Simulation summary

1. Ge3Si (space group P3m1, No. 156), (0001) biaxial strain, ε∥ = +1.5%, ε⊥ = 0: DFT (LDA) lowest optical phonon at the zone centre (negative if imaginary) 53.41 cm⁻¹
2. ilmenite magnesium metastannate, pressure: 2.5 GPa: DFT-PBEsol volume 11.2 Å³ per atom
3. RhCuAl4 (space group P4/mmm, No. 123): PW91 (remark: doubtful: it includes the strain energy of another functional's geometry) formation energy -0.37 eV per atom
4. MgAgB2 (space group P-6m2), at 6 GPa: DFT-PBE density of states within about 0.2 eV of the Fermi level 0.287 states/eV per atom, mean Fermi velocity 7.756 10⁵ m/s
5. Ba2Al4AsP3 (space group P21), -1% uniaxial strain along [100]: PBE+D4 theoretical smallest direct gap 1.153 eV
6. Na2VF6 (space group C2/m): BLYP (remark: doubtful: it includes the strain energy of another functional's geometry) formation energy -2.93 eV per atom
7. ZnIn2SnO6 (space group R-3, No. 148): SevenNet-l3i5 (machine-learned potential) elastic constant C44 44.76 GPa, Poisson's ratio (Hill average) 0.316, longitudinal speed of sound in a polycrystal 5.403 km/s, transverse speed of sound in a polycrystal 2.805 km/s, elastic Debye temperature 398.1 K
8. SnSi2O6 (space group C222, No. 21), pressure: 2.5 GPa: DFT-PBE longest distance from Sn to its first shell of neighbours 1.937 Å, change in volume -3.013 %
9. TiNb2N3 (space group P4/mmm, No. 123): DFT (LDA) density of states within about 0.4 eV of the Fermi level 0.462 states/eV per atom
10. CuNi3 (space group I4/mmm, No. 139), pressure: 6 GPa: DFT-PBEsol volume 10.3 Å³ per atom
11. rock-salt lanthanum monophosphide: DFT-PBE bulk modulus 73 GPa [measured: bulk modulus 67 GPa]
12. Cu2ZnSnSe4 (space group I-42m), +0.8% biaxial strain in the (001) plane: DFT-PBEsol volume 22.9 Å³ per atom [measured: unstrained Cu2ZnSnSe4 (I-42m): volume 22.93 Å³/atom (diffraction)]
13. NaLiSe2 (space group P63/mmc), on the lattice of NaLiS2: HSEsol theoretical band gap 1.30 eV
14. GeSiO4 (space group P321, No. 150): DFT-r2SCAN lattice constant a 5.104 Å, lattice constant c 8.888 Å, density 2.728 g/cm³, mean distance to the nearest neighbour 1.659 Å, shortest distance from Ge to its first shell of neighbours 1.717 Å, longest distance from Ge to its first shell of neighbours 1.743 Å
15. Zr2FePd3 (space group R-3m, No. 166): EAM (force field) bulk modulus 202 GPa
16. FeTaSe4, ultrathin sheet, uniaxially strained by +3.6% along a shortest lattice vector: DFT-r2SCAN work function 5.11 eV